DFT results

Q: What does DFT (LDA) give for Sn3PbSe2Te2 (I4/mmm) (ε_biax = +3% in the (001) plane, all other strains zero)?
A: The E_strain is 21.46 meV/atom and the half-trace of the in-plane stress tensor (compression negative) is 3.859 GPa.

Q: What does HSE06@PBE give for ordered W0.25Mo0.75Se2 (Pmm2) (biaxial ε_∥ = -3.6%, (010) plane)?
A: The calculated smallest valence-to-conduction band gap at the same k-point is 1.343 eV.

Q: What does PET-OMat-S (machine-learned potential) give for a nanosheet of HfTaSe4 (both in-plane lattice constants changed by +3%)?
A: The E_strain is 16.48 meV/atom and the average in-plane stress (tensile positive) is 2.176 N/m.

Task: estimate the DFT (r2SCAN) result for ordered Rb0.5Na0.5HO (Pm) (biaxial ε_∥ = +3%, (001) plane).
Answer: E_strain 3.790 meV/atom and half-trace of the in-plane stress tensor (compression negative) 1.183 GPa

Task: estimate the DFT (LDA) result for MgGeO2 (P4mm) (remark: doubtful).
Answer: harmonic average of the effective mass of holes over crystal directions 3.047 m_0

Q: What does MACE-MPA-0 (machine-learned potential) give for Cu3In2ScO6 (P-3m1) (remark: without LO-TO splitting)?
A: The top zone-centre optical mode is 675 cm⁻¹.

Task: estimate the DFT (PBE) result for ordered LiTa0.5Nb0.5O3 (P4/m) (at p = 20 GPa).
Answer: cell volume per atom 10.4 Å3/atom

Task: estimate the MACE-MPA-0 (machine-learned potential) result for Hf3V2Al3 (P6_3/mcm).
Answer: elastic modulus C44 44.20 GPa, Poisson's ratio (Hill) 0.352, longitudinal sound speed in the polycrystalline material 4.623 km/s, transverse sound velocity v_t of the polycrystalline aggregate 2.208 km/s and Debye temperature from elastic constants 285.2 K

Task: estimate the optB88-vdW result for Pb2TiMoO6 (Fm-3m) (remark: doubtful).
Answer: magnetic moment 0.05 Bohr magnetons per atom

Task: estimate the LAK result for a nanosheet of ordered Sn0.5Ge0.5Se (remark: doubtful: the k-points may have missed a band edge, or a crossing of bands).
Answer: harmonic average of the effective mass of holes over crystal directions 0.237 m_0

Task: estimate the PET-OMat-S (machine-learned potential) result for Pd2Ni7Sn3 (P3m1).
Answer: formation energy -0.18 eV per atom

Q: What does r2SCAN+rVV10 give for ScPbPBr2 (P-6m2) (at p = 3 GPa)?
A: The lowest ω_opt(Γ) (< 0 if imaginary) is -132.0 cm⁻¹.

Q: What does SevenNet-0 (machine-learned potential) give for FeCoNi2Si8 (Cm)?
A: The lowest ω_opt(Γ) (< 0 if imaginary) is 66.48 cm⁻¹.

Q: What does AM05 give for manganese diboride (P6/mmm) (biaxial ε_∥ = +3%, (0001) plane)?
A: The electronic density of states near the Fermi level (within about 0.4 eV) is 0.279 states/eV per atom, the largest local magnetic moment (spin contribution) is 2.178 μ_B, the E_strain is 25.17 meV/atom and the half-trace of the in-plane stress tensor (compression negative) is 17.86 GPa.
When unstrained MnB2 (P6/mmm) is measured, the ordered moment is 2.6 μB (powder, for Mn, neutron diffraction).

Task: estimate the PET-MAD-S 1.6 (machine-learned potential) result for Hf3Nb3CN5 (P2/m).
Answer: Hill-averaged shear modulus G_H 111.8 GPa, modulus of elasticity (Hill average) 288.9 GPa, Poisson's ratio (Hill) 0.293, longitudinal sound speed in the polycrystalline material 5.912 km/s, transverse sound velocity v_t of the polycrystalline aggregate 3.201 km/s and Debye temperature from elastic constants 473.0 K

Task: estimate the DFT (PBE) result for NbTaC2 (P4/mmm).
Answer: formation energy -0.65 eV per atom

Q: What does PET-OMat-S (machine-learned potential) give for lanthanum lutetium oxide (P3m1) (+1.5% [11-20] uniaxial strain)?
A: The cell volume per atom is 14.7 Å3/atom.

Task: estimate the HSE06@PBE result for Tl3SbS3 (R3m) (+2.25% [11-20] uniaxial strain).
Answer: calculated smallest valence-to-conduction band gap at the same k-point 1.770 eV

Task: estimate the DFT (PBE) result for AuAg (P-6m2).
Answer: cell volume per atom 17.8 Å3/atom

Q: What does hybrid DFT (HSE06) give for SiGe (R3m) (-2% biaxial strain in the (11-20) plane)?
A: The calculated band gap E_g is 0.71 eV.
Measurements on Si0.5Ge0.5 (alloy, amorphous) find an optical gap of 1.45 eV (film, hydrogenated a-Si,Ge:H, about 50 at.% Ge, glow discharge, Tauc plot).

Q: What does DFT (PBEsol) give for perovskite magnesium metagermanate?
A: The calculated band gap E_g is 3.11 eV.
Experiment gives MgGeO3 (Pbca) an optical gap of 5.68 eV (polycrystal, 295 K, diffuse reflectance).

Task: estimate the DFT (r2SCAN) result for gallium arsenide (P6_3/mmc) (keeping the AlAs lattice) (remark: without LO-TO splitting).
Answer: top zone-centre optical mode 221 cm⁻¹
Experiment gives unstrained GaAs (F-43m) a highest zone-centre phonon of 269.1 cm⁻¹ (polycrystal, 295 K, micro-Raman).

Q: What does GFN1-xTB (tight binding) give for In5ScN6 (P31m)?
A: The lowest ω_opt(Γ) (< 0 if imaginary) is 72.11 cm⁻¹.

Task: estimate the PBE+SOC result for PtRu2GaAl2 (Cmmm) (at p = 2.5 GPa).
Answer: DOS at the Fermi level 0.217 states/eV per atom

Q: What does DFT (LDA) give for CoCdSb2S2 (Pm)?
A: The incompressibility is 90 GPa.

Task: estimate the PBE+U result for NiHgF3 (Pm-3m).
Answer: cell volume per atom 13.8 Å3/atom

Q: What does HSE06@PBE give for HfMoO5 (I4mm)?
A: The calculated smallest valence-to-conduction band gap at the same k-point is 2.731 eV.

Task: estimate the DFT (r2SCAN) result for a nanosheet of W3S5Se.
Answer: calculated smallest valence-to-conduction band gap at the same k-point 1.881 eV

Q: What does r2SCAN+rVV10 give for Ga2B2N3As (Pmm2) (at p = 4 GPa)?
A: The cell volume per atom is 12.8 Å3/atom.

Task: estimate the DFT (PBE) result for PbGa2O4 (Cc) (biaxial ε_∥ = +1.5%, (001) plane).
Answer: cell volume per atom 16.2 Å3/atom
In experiments on unstrained PbGa2O4 (P1), the volume is 15.07 Å³/atom (diffraction).

Q: What does DFT (PBE) give for Sc2GeSiO7 (Cm)?
A: The cell volume per atom is 12.3 Å3/atom.

Q: What does DFT (LDA) give for TiCrAlC (P-6m2) (P3m1-type order, 0% pairs of dissimilar atoms) (remark: doubtful: it includes the strain energy of another functional's geometry)?
A: The formation energy is -0.48 eV per atom.